Computed values

spinel FeCr₂S₄ (space group Fd3̄m, No. 227) | PBE | magnetic moment 0.29 Bohr magnetons per atom; vs observed: saturation moment per atom 0.214 μB (spinel)
Heusler Rh₂MnGe | BEEF-vdW (remark: in its own antiferromagnetic order) | magnetic moment 0.00 Bohr magnetons per atom; vs observed: net moment 1.16 μB/atom